vdW-DF3-opt2 gives Cs4Ge(P2Se6)2 in Pca21 a volume of 31 Å³ per atom. As measured, it has a volume of 32.01 Å³/atom (293 K, diffraction).

DFT-LDA predicts that LiBO2 in P21/c has a calculated band gap of 6.0 eV. Experimentally, it has an optical gap of 7.56 eV (vacuum-UV transmission cutoff).